## Ba2SnTiO6 (Fm-3m)
SevenNet-l3i5+D3(BJ) (machine-learned potential) results
volume: 13.6 Å³/atom

## K2Hg3Ge2S8 (C2)
GGA-PBE results
lattice constant a: 9.840 Å
lattice constant b: 8.676 Å
lattice constant c: 9.878 Å
density: 4.274 g/cm³
mean distance to the nearest neighbour: 2.414 Å
β of the conventional cell: 94.68 °
experimental value: a = 9.595, b = 8.361, c = 9.664 Å (single crystal, 293 K, single-crystal X-ray diffraction, on the paper's own axes); K2Hg3Ge2S8 (orthorhombic, Aea2): density 4.674 g/cm³ (calculated from X-ray cell)

## α-quartz SiO2
GGA-PBE results
static permittivity: 4.6
experimental value: static permittivity 4.5 (hexagonal, at 1 MHz)

## Zn2SnGeO6 (R3)
GGA-PBE results
energy of formation: -1.48 eV/atom

## AlB2P2Sb (P3m1)
MACE-MPA-0 (machine-learned potential) results
remark: without LO-TO splitting
top optical phonon: 529 cm-1

## CrBr2 (C2/m), at 3 GPa
rVV10 results
remark: not the ground state
lattice constant a: 6.926 Å
lattice constant b: 3.624 Å
lattice constant c: 5.848 Å
density: 4.807 g/cm³
mean distance to the nearest neighbour: 2.539 Å
shortest distance from Br to its first shell of neighbours: 2.539 Å
experimental value: CrBr2 (monoclinic ribbon-chain layered, distorted CdI2-type, C2/m): a = 7.099 Å (single crystal, 100 K, single-crystal XRD, on the paper's own axes); CrBr2 (monoclinic, C2/m) at ambient pressure: density 4.36 g/cm³

## ZrNb2TaSi8 (C222), +3.6% (001) biaxial strain
GGA-PBE results
volume: 16.0 Å³/atom

## In4P3Sb (R3m)
GFN1-xTB (tight binding) results
remark: without LO-TO splitting
top optical phonon: 337 cm-1

## V3Zn (Pmm2)
GGA-PBEsol results
remark: doubtful
mean Fermi velocity: 2.388 10⁵ m/s

## Mo2C (Pbcn)
DFT-LDA results
density of states within about 0.4 eV of the Fermi level: 0.552 states/eV per atom

## WMo3S2Se6 (Cm)
PBE+D3(BJ) results
volume: 19.2 Å³/atom

## SrGa2 (P6/mmm)
WC results
volume: 25.1 Å³/atom

## MnFe3 (Cmmm)
GGA-PBE results
energy of formation: 0.04 eV/atom

## ScAgC2 (P4/nmm), under 6 GPa pressure
DFT-LDA results
density of states within about 0.2 eV of the Fermi level: 0.197 states/eV per atom

## 2H-WS2, under uniaxial strain of -1.5% in the [11-20] direction
r2SCAN+D3(BJ) results
lattice constant a: 3.163 Å
lattice constant c: 12.44 Å
density: 7.713 g/cm³
mean distance to the nearest neighbour: 2.396 Å
shortest distance from S to its first shell of neighbours: 2.396 Å
longest distance from S to its first shell of neighbours: 2.409 Å
experimental value: unstrained WS2 (hexagonal, P63/mmc): density 7.5 g/cm³ (298 K); unstrained WS2 (tungstenite, P63/mmc): a = 3.154, c = 12.362 Å

## W4Ta3 (I4mm)
vdW-DF-cx results
density of states within about 0.2 eV of the Fermi level: 0.753 states/eV per atom

## GaAl6SbAs6 (Imm2)
GGA-PBE results
computed smallest direct gap: 0.961 eV

## Bi4S3Te3, two-dimensional crystal, +1% in-plane uniaxial strain perpendicular to the shortest lattice vector
GGA-PBEsol results
remark: doubtful
electron affinity: 4.42 eV

## Au2Ta2P3Cl3 (Amm2)
GGA-PBE results
remark: doubtful
mean distance from the Au site to its 4 nearest neighbours: 2.572 Å

## Zr4MoNi (F-43m)
GGA-PBE results
energy of formation: -0.20 eV/atom

## Al4PAs3 (Amm2)
GFN1-xTB (tight binding) results
elastic Debye temperature: 352.3 K

## HfVSn2S8 (C2/m)
HSE results
net moment: 0.08 μB/atom

## Ta3W2Ru5 (P2/m), under 8 GPa pressure
GGA-PBE results
density of states within about 0.2 eV of the Fermi level: 0.613 states/eV per atom

## MgCd3Zn2S6 (P3m1)
GGA-PBE results
mean electron mass: 0.16 m_e

## chalcopyrite AgInSe2 (I-42d), at 3 GPa
PBE+D4 results
volume: 26.6 Å³/atom
experimental value: AgInSe2 (I-42d) at ambient pressure: volume 27.00 Å³/atom (diffraction)

## Sn7Ge3Si2 (P3m1), under uniaxial strain of -1.6% in the [1-100] direction
GGA-PBE results
volume: 30.3 Å³/atom

## W3MoO12 (P4), (001) plane strained biaxially by -3%, remaining dimensions unchanged
r2SCAN+rVV10 results
computed smallest direct gap: 1.364 eV

## orthorhombic SiS2, under 8 GPa pressure
PBE+D3(BJ) results
remark: without LO-TO splitting
top optical phonon: 643 cm-1
experimental value: SiS2 (bulk chain structure of edge-sharing tetrahedra, Ibam) at ambient pressure: highest zone-centre phonon 630 cm⁻¹ (Raman)

## In3Ga2As5 (I-4m2), -0.5% (100) biaxial strain
optB88-vdW results
volume: 27.4 Å³/atom

## Ba3ZrRu2O9 (P4/mmm)
MACE-MPA-0 (machine-learned potential) results
lowest optical phonon at the zone centre (negative if imaginary): 73.00 cm⁻¹

## Ti2VS4Se2 (P3m1), -3% biaxial strain in the (0001) plane, other dimensions held
PBE+D3(BJ) results
mean distance to the nearest neighbour: 2.394 Å
shortest distance from V to its first shell of neighbours: 2.351 Å
longest distance from V to its first shell of neighbours: 2.354 Å

## Zn2SSe (P3m1)
GGA-PBEsol results
volume: 20.8 Å³/atom